First-principles data

Q: What does MN15 give for niobium zirconium titanium oxide (NbZrTi$_{2}$O$_{8}$) in P422?
A: The net magnetic moment μ is 0.1 μB/atom.

Task: estimate the SevenNet-0 (machine-learned potential) result for sodium iron fluoride (NaFeF$_{3}$) in Cmcm (+1% uniaxial deformation along [010]) (remark: doubtful: it relaxed to a cell whose proportions differ from the given one's by over 8%).
Answer: cell volume per atom 13 Å^3/atom
In the lab, unstrained NaFeF3 (Cmcm) shows a volume of 11.95 Å³/atom (300 K, diffraction).

Task: estimate the r²SCAN result for cesium lead iodide (CsPbI$_{3}$) in Cmcm (-0.8% equibiaxial strain in (001)).
Answer: theoretical electronic band gap 2.7 eV

Q: What does DD-r2SCANH give for C$_{8}$H$_{28}$F$_{6}$N$_{2}$O$_{4}$V$_{2}$ in P$\bar{1}$?
A: The net magnetic moment μ is 0.0 μB/atom.